[PBEsol] zinc-blende ZnS: computed smallest valence-to-conduction band gap at the same k-point = 2.095 eV; vs experimental value: band gap 3.6 eV (sphalerite)
[HSE06@PBE] vacancy-ordered double perovskite caesium hafnium chloride(111) surface, 5.9 Å film: computed smallest valence-to-conduction band gap at the same k-point = 5.927 eV; vs experimental value: bulk Cs2HfCl6 (Fm-3m): optical gap 5.6 eV (powder, photoluminescence excitation maximum of the intrinsic 375 nm emission)
[r2SCAN+D3(BJ)] WMoS2Te2 (#8): computed smallest valence-to-conduction band gap at the same k-point = 1.252 eV
[HSEsol] wurtzite boron monophosphide(10-10) surface, 13.9 Å film: computed smallest valence-to-conduction band gap at the same k-point = 2.190 eV; vs experimental value: BP (F-43m): smallest direct gap 4.25 eV (film, photo- and electroreflectance)
[HSE06@PBE] layered hexagonal AlN (P63/mmc), (10-10) surface, 14.3 Å film: computed smallest valence-to-conduction band gap at the same k-point = 2.850 eV; vs experimental value: AlN (F-43m): smallest direct gap 5.93 eV (film, spectroscopic ellipsometry)
[GLLB-SC] CuPt-ordered Ga2PAs(11-20) surface, 5.9 Å film: computed smallest valence-to-conduction band gap at the same k-point = 1.184 eV; vs experimental value: GaP0.5As0.5 (alloy, F-43m): smallest direct gap 2.04 eV (polycrystal, 1e+17 carriers per cm³, 300 K, electroreflectance)
[r²SCAN] Cu2GeSe3 (Cc), (010) surface, 17.9 Å film: computed smallest valence-to-conduction band gap at the same k-point = 0.256 eV; vs experimental value: bulk Cu2GeSe3 (Cc): band gap 0.81 eV (300 K, optical absorption edge)
[PBEsol] Li3LaCSe(11-20) surface (#156), 8.1 Å film: computed smallest valence-to-conduction band gap at the same k-point = 1.149 eV
[PBE] InGaNAs(11-20) surface (#156), 3.8 Å film: computed smallest valence-to-conduction band gap at the same k-point = 1.725 eV
[PBE] Sn3H, two-dimensional crystal, with F for the outermost H (remark: doubtful: the gap is so narrow that the bands may be crossed or inverted): computed smallest valence-to-conduction band gap at the same k-point = 0.141 eV
[PBEsol] CdZn2Te3(100) surface (#119), 6.6 Å film: computed smallest valence-to-conduction band gap at the same k-point = 1.615 eV
[PBE+D3(BJ)] Mg2ZnCl6 (#12): computed smallest valence-to-conduction band gap at the same k-point = 4.791 eV
[PBE0@PBE] alpha-cristobalite SiO2 (P41212): computed smallest valence-to-conduction band gap at the same k-point = 8.094 eV; vs experimental value: SiO2 (P42/mnm): optical gap 8.75 eV (single crystal, 290 K, optical absorption threshold)
[HSE06@PBE] monoclinic KO3Cl(010) surface (#11), 5.6 Å film: computed smallest valence-to-conduction band gap at the same k-point = 7.054 eV; vs experimental value: bulk KO3Cl (P21/m): band gap 8.0 eV (reflection and photoemission yield spectra)
[LDA] GeAsSe (#52), two-dimensional crystal, 1 layer: computed smallest valence-to-conduction band gap at the same k-point = 1.823 eV
[rev-vdW-DF2] 4H-carborundum(10-10) surface, 5.3 Å film, hydrogen-capped: computed smallest valence-to-conduction band gap at the same k-point = 3.191 eV; vs experimental value: bulk SiC (3C, F-43m): smallest direct gap 6.0 eV (298 K)
[HSEsol] wurtzite boron nitride: computed smallest valence-to-conduction band gap at the same k-point = 9.831 eV; vs experimental value: BN (hexagonal (layered), P63/mmc): smallest direct gap 6.42 eV (film, 300 K, photocurrent excitation spectroscopy)
[PBE+D4] In2SeS (#156), two-dimensional crystal, 1 layer: computed smallest valence-to-conduction band gap at the same k-point = 1.862 eV
[LDA (VWN)] gamma-In2S3 (P-3m1), sheet, 1 layer: computed smallest valence-to-conduction band gap at the same k-point = 1.099 eV; vs experimental value: bulk In2S3 (β, I41/amd): smallest direct gap 2.0 eV (300 K, optical)
[LAK] CdGeO3 (R-3c): computed smallest valence-to-conduction band gap at the same k-point = 2.138 eV
[HSE06@PBE] CdIn2Se4 (cadmium indium selenide) (#121): computed smallest valence-to-conduction band gap at the same k-point = 1.453 eV; vs experimental value: CdIn2Se4 (β): smallest direct gap 1.49 eV (300 K, absorption)
[HSE06] LiCuBr2 (#115), two-dimensional crystal, 4 layers: computed smallest valence-to-conduction band gap at the same k-point = 3.667 eV
[HSE06@PBE] rutile tin(IV) oxide(100) surface (#136), 4.8 Å film: computed smallest valence-to-conduction band gap at the same k-point = 3.356 eV; vs experimental value: SnO2 (P42/mnm): band gap 3.6 eV (n-type)
[PBE+D3(BJ)] SnO (tin(II) oxide) (#31), two-dimensional crystal, 2 layers: computed smallest valence-to-conduction band gap at the same k-point = 2.318 eV; vs experimental value: bulk SnO (P4/nmm): smallest direct gap 2.5 eV
[PBE0@PBE] AgSbBr4 (P2/m), sheet, 3 layers: computed smallest valence-to-conduction band gap at the same k-point = 3.401 eV
[HSE06] SnS2 (stannic sulfide) (#205), (110) surface, 4.5 Å film: computed smallest valence-to-conduction band gap at the same k-point = 2.598 eV; vs experimental value: bulk SnS2 (P-3m1): smallest direct gap 2.88 eV (optical measurement)
[HSE06] Ga2AlAs3 (#156): computed smallest valence-to-conduction band gap at the same k-point = 1.612 eV
[PBEsol] BaSnO2 (P21/c), (010) surface, 5.5 Å film: computed smallest valence-to-conduction band gap at the same k-point = 2.627 eV
[PBE+D3(BJ)] beta-gallium monosulfide, two-dimensional crystal, 3 layers: computed smallest valence-to-conduction band gap at the same k-point = 1.960 eV; vs experimental value: bulk GaS (hexagonal layered, P63/mmc): smallest direct gap 3.1 eV
[HSE06] LiSbO3 (lithium metaantimonate) (#148), (11-20) surface, 10.4 Å film: computed smallest valence-to-conduction band gap at the same k-point = 3.935 eV
[MS2] PbZnSe2 (#160), two-dimensional crystal, 2 layers: computed smallest valence-to-conduction band gap at the same k-point = 1.321 eV
[LDA] Hf3ZrS8 (#164), two-dimensional crystal, 2 layers: computed smallest valence-to-conduction band gap at the same k-point = 0.861 eV